formula; symmetry; case; method; remark; result; lab value
InGaAlSb3(11-20) slab; P3m1, #156; slab thickness = 8.9 Å; LDA; -; electron affinity 4.01 eV; -
fcc copper(111) slab; -; slab thickness = 16.4 Å; PBEsol; -; work function 4.94 eV; work function = 4.94 eV (fcc, (111) face, photoemission spectral width with He I)
TaNbAsP(010) slab; Imm2, #44; slab thickness = 10.2 Å; PET-OMat-S (machine-learned potential); -; surface energy 2.40 J/m2; -
CoNiSi4; Pmmn, #59; -; LDA; -; density of states within about 0.4 eV of the Fermi level 0.198 states/eV per atom; -
Ti2TaNbRu4; P4/mmm; Hf substituting for Ti (site 1 of 2), 25% Hf; rSCAN; doubtful; density of states within about 0.4 eV of the Fermi level 0.778 states/eV per atom; -
K2PtC2; P-3m1, #164; Au substituting for Pt, 25% Au doping, +2% biaxial strain in the (0001) plane; LDA; -; calculated gap between filled and empty levels 0.000 eV; -
NbPS; Immm, #71; neutral Nb vacancy, calculated in a cell of 30 atoms; PBE; -; density of states within about 0.4 eV of the Fermi level 0.302 states/eV per atom; -
CV2(10-10) slab; P-3m1, #164; slab thickness = 7.5 Å; PBEsol; -; surface energy 3.58 J/m2; -
YSc2InN4(100) slab; I-4m2, #119; slab thickness = 11.6 Å; PBEsol; -; ionization energy 3.77 eV; -
HfZrSi2O8; I-4m2, #119; neutral O vacancy (site 2 of 2), supercell size: 36 atoms, reference: pure elements; revPBE; doubtful: it includes the strain energy of another functional's geometry; formation energy 5.27 eV; -
ordered Si2.5Ge0.5C2; Cm, #8; -; rev-vdW-DF2; -; density of states within about 0.4 eV of the Fermi level 0.093 states/eV per atom; -
ilmenite zinc metastannate(0001) slab; -; slab thickness = 14.3 Å; WC; -; electron affinity 5.09 eV; -
ordered ZnTe0.25Se0.75; P-43m, #215; neutral Zn vacancy, calculated in a cell of 32 atoms; r2SCAN; doubtful: the moment doesn't fit the electron count, so bands are partly filled on this k-mesh; "calculated widest gap near the Fermi level 1.478 eV; calculated gap between filled and empty levels 0.000 eV"; -
Ti2HfCN2; P-3m1, #164; -; LDA; -; "lattice constant a 3.067 Å; lattice constant c 7.411 Å"; -
LuGaO3; C2/m; (001) surface, 17.9 Å film; rev-vdW-DF2; -; electron affinity 4.93 eV; -
VW2SiGe5; Cm, #8; -; r2SCAN; -; volume 14.6 Å³/atom; -
ordered Hf0.25Zr0.75O2; Immm, #71; -; LDA; doubtful: it includes the strain energy of another functional's geometry; formation energy -3.81 eV/atom; -
Sb2S3 (antimony sulfide); Pnma, #62; free-standing 2D crystal, layer count 2; PBE+D3(BJ); -; "mean distance to the nearest neighbour 2.529 Å; height between the outermost atoms 10.45 Å; mean spacing of the layers 5.632 Å"; -
ordered Si2.5Ge0.5N4; Pm, #6; neutral antisite Ge on the Si sublattice (site 2 of 5), supercell size: 42 atoms, reference: pure elements; PBE; -; formation energy 2.63 eV; -
Sc2Ge2Te5; P-3m1, #164; neutral antisite Sc on the Ge sublattice, calculated in a cell of 36 atoms; rev-vdW-DF2; -; "mean outward shift of the defect site's first shell of neighbours -0.035 Å; largest shift of a host atom 0.093 Å"; -
SnSi7C6Ge2; Pm, #6; -; PBEsol; -; "lattice constant a 5.848 Å; lattice constant b 3.232 Å; lattice constant c 11.25 Å"; -
L10 NiMn; P4/mmm, #123; -; PBE; -; "lattice constant a 2.873 Å; lattice constant c 3.015 Å; density 7.583 g/cm³; mean distance to the nearest neighbour 2.530 Å; mean distance from Ni to its 8 nearest neighbours 2.530 Å"; a = 2.61, c = 3.49 Å (diffraction)
In6As5Sb; P3m1, #156; -; r2SCAN; -; "lattice constant a 4.362 Å; lattice constant c 21.57 Å"; -
In3GaAlPAs4; Cm, #8; -; PET-OMat-S (machine-learned potential); -; "shear modulus (Hill average) 30.58 GPa; Young's modulus (Hill average) 77.48 GPa; highest zone-centre vibration of the computed cell 359.2 cm⁻¹; energy of mixing from Ga4AlPAs4 and In4AlPAs4 in the Imm2 structure 4.87 meV/atom; Poisson's ratio (Hill average) 0.267; Vickers hardness (empirical estimate) 4.617 GPa"; -
Ag2CuAl(100) slab; I-4m2, #119; slab thickness = 3.8 Å; PBEsol; -; density of states within about 0.2 eV of the Fermi level 0.427 states/eV per atom; -
GeSiN2O; Cm, #8; neutral O vacancy (next to 2 Si), calculated in a cell of 30 atoms; PBE; -; "calculated widest gap near the Fermi level 3.367 eV; calculated gap between filled and empty levels 3.367 eV"; -
ordered InSe0.75S0.25; Cm, #8; -; HSE06@PBE; -; calculated smallest direct gap 1.006 eV; -
LiAg; -; (110) slab, about 13 Å thick, with hafnium in place of the outermost lithium; PBE; -; "mean distance to the nearest neighbour 2.753 Å; height between the outermost atoms 11.78 Å; distance from a replaced site to the nearest atom of the rest of the film 2.760 Å"; -
β-silicon nitride(0001) slab; -; slab thickness = 7.3 Å; vdW-DF-C09; -; ionization energy 5.79 eV; -
SrH2 (strontium hydride); Fm-3m, #225; (111)-oriented surface, slab thickness = 16.9 Å; PBE; -; surface energy 0.30 J/m2; -
Cd2HgS3; Cmc2_1, #36; -; PBEsol; -; formation energy -0.48 eV/atom; -
BaSi (barium monosilicide); Cmcm, #63; -; PBE; -; density of states within about 0.2 eV of the Fermi level 0.320 states/eV per atom; -